HSEsol+SOC predicts that Al2 Ni3 Pd1 Ti2 (space group P-4m2) has an average volume per atom of 12.8 Å³/atom.

HSE06 gives Al1 Cu1 Ru2 (space group P4mm) an average volume per atom of 12.9 Å³/atom.

r2SCAN+SOC gives Hf1 Pd2 (space group Fmmm) an average volume per atom of 16.8 Å³/atom.

PBEsol predicts that cubic BaF2 (space group Fm-3m) (+1.6% biaxial strain in the (110) plane) has an average volume per atom of 19.9 Å³/atom. When unstrained BaF2 (Fm-3m) is measured, the volume is 19.86 Å³/atom (diffraction).